Li3Ag2AuAt6 (P31m); GGA-PBEsol; mean atomic volume 35.6 Å3/atom
vanadium monohydride (Cccm); r²SCAN; mean atomic volume 7.9 Å3/atom
RuGe (Pm-3m); GGA-PBEsol; mean atomic volume 13.5 Å3/atom
YPt (Pm-3m); SevenNet-l3i5 (machine-learned potential); mean atomic volume 21.6 Å3/atom
HfNb3S6 (R-3); MACE-MPA-0 (machine-learned potential); mean atomic volume 21.5 Å3/atom
L12 Ni3Sn (Pm-3m), +3% biaxial strain in the (001) plane; HSE; mean atomic volume 12.8 Å3/atom; vs experiment: unstrained Ni3Sn (Pm-3m): volume = 13.03 Å³/atom (diffraction)
Hf2BSe (R3m); HSE; mean atomic volume 16.9 Å3/atom
CaY2Ru (P4/mmm); HSE; mean atomic volume 28.6 Å3/atom
BaSrOsH6 (F-43m); r²SCAN; mean atomic volume 13.5 Å3/atom
Ca2Pb3O8 (C2/m), P = 10 GPa; vdW-DF3-opt2; mean atomic volume 14.1 Å3/atom
Ru2Cu3 (I4/mmm); SevenNet-l3i5 (machine-learned potential); mean atomic volume 12.8 Å3/atom
Ca4Cu4SbAs3 (I4mm), P = 20 GPa; OFR2; mean atomic volume 16.4 Å3/atom
AgMg2AlO4 (I-42m); PET-OMat-S (machine-learned potential); mean atomic volume 12.6 Å3/atom
Pt5Au (P4/mmm), (001)-plane biaxial strain: +1.2%; EAM (force field); mean atomic volume 16.1 Å3/atom
SrCa4Mg (P4/mmm); SevenNet-0 (machine-learned potential); mean atomic volume 40.7 Å3/atom
Pt2Zn2Si (P-3m1); GGA-PBEsol; mean atomic volume 15.4 Å3/atom